| formula | symmetry | functional | remark | calculated E_gap [eV] | experiment |
|---|---|---|---|---|---|
| monoclinic Ca₃BiI₃ | P2₁/m, No. 11 | DD-RSH-CAM with spin-orbit coupling | - | 1.99 | - |
| monoclinic LiHg₃₀CmSe₈S₂₄ | Cm, No. 8 | HSE06 | - | 0.64 | - |
| CoPt2O | C2/m | r2SCAN | - | 0.00 | - |
| monoclinic Ba₁₅V₃₂Sb₂O₈₃(SeO₃)₁₅ | Pm, No. 6 | HSE06 | - | 1.71 | - |
| orthorhombic Cs₂K₂Mg₃F₁₀ | Cmce, No. 64 | HSE06 | - | 8.54 | - |
| rhombohedral HfSi₂N₄ | R-3m, No. 166 | HSE06 | - | 2.82 | - |
| monoclinic LiSr₂BiSe | P2₁/m, No. 11 | r2SCAN | - | 1.19 | - |
| ilmenite magnesium metatitanate | - | DD-RSH-CAM | - | 6.77 | band gap = 3.7 eV (298 K) |
| orthorhombic Li₆MgO₄ | Cmcm, No. 63 | r2SCAN | - | 5.12 | - |
| trigonal Cu₂ScGaO₄ | P-3m1, No. 164 | HSE06 | - | 2.49 | - |
| tetragonal Hg₂CdZnS₄ | I-42m, No. 121 | HSE06 | - | 1.37 | - |
| orthorhombic Ag₂CdSnTe₂Se₂ | Fmm2, No. 42 | HSE06 | - | 0.41 | - |
| HfNi4Zn | F-43m | r2SCAN | - | 0.00 | - |
| tetragonal Dy₂O₃ (dysprosium(III) oxide) | P4₂/nmc, No. 137 | HSE06 | 4f levels left out | 5.02 | Dy2O3 (Ia-3): band gap = 4.9 eV (optical edge) |
| orthorhombic MnO₂ (manganese dioxide) | Pbca, No. 61 | r2SCANh | - | 2.03 | MnO2 (pyrolusite, P42/mnm): band gap = 0.25 eV |
| triclinic Tl₃InSn₃O₁₂ | P-1, No. 2 | G0W0 with spin-orbit coupling | - | 1.57 | - |